C5H8ClNO3 (P212121): theory against experiment

### Volume
| source | value | notes |
|---|---|---|
| measured | 10.65 Å³/atom | 293 K, diffraction |
| measured | 10.59 Å³/atom | 173 K, diffraction |
| r2SCAN+rVV10 | 9.81 Å³/atom | calculated |